VTa3Si4 in Pmm2, #25 / PBE / V/N 15.4 Å3/atom
HgZn5S4Se2 in Cm, #8, +0.5% equibiaxial strain in (001) / SevenNet-0+D3(BJ) (machine-learned potential) / V/N 21.6 Å3/atom
VOF3 in Pnc2, #30, -0.75% equibiaxial strain in (100) / PET-OMat-S+D3(BJ) (machine-learned potential) / V/N 13.5 Å3/atom [experiment: unstrained VOF3 (P21/c): volume = 13.02 Å³/atom (183 K, diffraction)]
As in Pm-3m / SCAN / V/N 19.5 Å3/atom [experiment: As (R-3m): volume = 21.52 Å³/atom (299 K, diffraction)]
PdPt3Ni4Si8 in Pm, at 20 GPa / PET-OMat-S (machine-learned potential) / V/N 12.5 Å3/atom
rock salt PbTe in Fm-3m, #225, +2.4% equibiaxial strain in (111) / GFN1-xTB (tight binding) / V/N 30.4 Å3/atom [experiment: unstrained PbTe (Fm-3m): volume = 33.90 Å³/atom (diffraction)]
Ge4SSe3 in Pm, #6 / vdW-DF2 / V/N 29.1 Å3/atom
AuIn in P4/mmm, #123, initial space group P4/mmm / r2SCAN+rVV10 / V/N 20.2 Å3/atom
TaW4 in C2/m, #12, +1.2% equibiaxial strain in (001) / PBE / V/N 16.6 Å3/atom
Au3InBi in P2/m, #10, -2% equibiaxial strain in (001) / PBEsol / V/N 22.1 Å3/atom
In2Ga2PAs3 in Pm, -1.2% biaxial strain in the (001) plane / PET-OMat-S (machine-learned potential) / V/N 25.3 Å3/atom
TiTaAl2 in Cmmm / MS2 / V/N 16.2 Å3/atom
GeSb2Se2Te2 in I-4m2, #119 / SevenNet-0 (machine-learned potential) / V/N 29.3 Å3/atom
TiMoN2 in Pmma, #51 / PBE / V/N 9.9 Å3/atom
In2TeS in Ima2, #46 / r2SCAN / V/N 29.8 Å3/atom
GaAlN2 in P3m1, +1% biaxial strain in the (0001) plane / CHGNet 0.3.0 (machine-learned potential) / V/N 11.3 Å3/atom
FeCo2Sn3 in Cmmm, #65 / PBEsol / V/N 16.6 Å3/atom
YVAs2 in P4/mmm, #123, -3% equibiaxial strain in (001) / MACE-MPA-0 (machine-learned potential) / V/N 19.8 Å3/atom
β-Sn3N4 in P6_3/m, #176, +3% equibiaxial strain in (0001) / PBE / V/N 17.9 Å3/atom
Ba3SrBi2 in Immm, #71 / PET-OMat-S (machine-learned potential) / V/N 45.3 Å3/atom
LiSbHf2O6 in I-42m, at 4 GPa / SevenNet-0 (machine-learned potential) / V/N 12.7 Å3/atom
InAlAsSb in Pmm2, #25 / RPBE / V/N 30.8 Å3/atom
EuRu2Ge in P63/mmc / PBE+U / V/N 18.4 Å3/atom
monoclinic Cr3Se4, uniaxial [010] strain of +0.8% / PBE / V/N 20.1 Å3/atom